{"formula": "RuTaGe", "sg": "P4/nmm, No. 129", "xc": "DFT (PBEsol)", "remark": "without LO-TO splitting", "highest zone-center phonon frequency [cm⁻¹]": 273}
{"formula": "YLa3S4", "sg": "Pm-3m, No. 221", "xc": "DFT (PBEsol)", "bulk modulus [GPa]": 93}
{"formula": "HfZr2N3", "sg": "I4/mmm", "xc": "PET-OMat-S (machine-learned potential)", "shear modulus (Hill average) [GPa]": 130.3, "Young's modulus (Hill average) [GPa]": 331.1, "elastic constant C11 [GPa]": 413.7, "elastic constant C12 [GPa]": 201.9, "elastic constant C13 [GPa]": 117.5, "elastic constant C33 [GPa]": 461.7}
{"formula": "GaAlBa", "sg": "P-6m2, No. 187", "xc": "DFT (PBE)", "remark": "without LO-TO splitting", "highest zone-center phonon frequency [cm⁻¹]": 258}
{"formula": "PbSrTe2", "sg": "P4/mmm, No. 123", "xc": "PET-OMAD-S (machine-learned potential)", "remark": "doubtful: the cell and its end members may not have kept one structure", "energy of mixing from SrTe and PbTe in the Fm-3m structure [meV/atom]": 6.562}
{"formula": "cubic zinc sulphide", "case": "biaxial ε∥ = +1%, (001) plane", "xc": "HSE06@PBE", "calculated band gap [eV]": 3.3, "measured": "unstrained ZnS (sphalerite, F-43m): band gap = 3.6 eV (at Γ)"}
{"formula": "ordered Ga0.5Al0.5N", "sg": "P4/mmm, No. 123", "case": "biaxial ε∥ = +1.2%, (001) plane", "xc": "PBEsol+D3", "volume [Å³ per atom]": 9}
{"formula": "B2 ZnAu", "case": "+1% strain applied along the [111] axis", "xc": "DFT (PBE)", "remark": "without LO-TO splitting", "highest zone-center phonon frequency [cm⁻¹]": 150}
{"formula": "NiAs-type SnPt", "sg": "P6_3/mmc, No. 194", "case": "biaxial ε∥ = -1.2%, (0001) plane", "xc": "optB88-vdW", "volume [Å³ per atom]": 21, "measured": "unstrained SnPt (P63/mmc): volume = 19.78 Å³/atom (diffraction)"}
{"formula": "MoWC", "sg": "P3m1, No. 156", "xc": "DFT (PBEsol)", "bulk modulus [GPa]": 314}
{"formula": "SbAuPdSn", "sg": "P3m1, No. 156", "xc": "DFT (r2SCAN)", "elastic constant C13 [GPa]": 69.74, "elastic constant C33 [GPa]": 172.7, "elastic constant C44 [GPa]": 30.91, "Drude plasma energy (mean over directions) [eV]": 6.440, "Drude plasma energy (in the basal plane) [eV]": 6.847, "Drude plasma energy (along c) [eV]": 5.537}
{"formula": "B4PN3", "sg": "P-43m, No. 215", "xc": "DFT (PBEsol)", "bulk modulus [GPa]": 288}
{"formula": "AgIn", "sg": "P-3m1", "xc": "DFT (r2SCAN)", "remark": "without LO-TO splitting", "highest zone-center phonon frequency [cm⁻¹]": 152}
{"formula": "NaNCO", "sg": "R3m, No. 160", "case": "(0001) plane strained biaxially by +1.5%, remaining dimensions unchanged", "xc": "DFT (PBEsol)", "hole mass (harmonic mean over directions) [m_e]": 2.533, "energy relative to the unstrained cell [meV/atom]": 0.529, "mean in-plane stress, positive in tension [GPa]": 0.666}
{"formula": "graphite (C)", "sg": "P63/mmc", "case": "+0.5% biaxial strain in the (0001) plane", "xc": "DFT-LDA", "volume [Å³ per atom]": 9, "measured": "unstrained C (P63/mmc): volume = 8.82 Å³/atom (diffraction)"}
{"formula": "marcasite-type FeSe2", "sg": "Pnnm", "xc": "PET-OMat-S+D3(BJ) (machine-learned potential)", "volume [Å³ per atom]": 16, "measured": "volume = 16.51 Å³/atom (148 K, diffraction)"}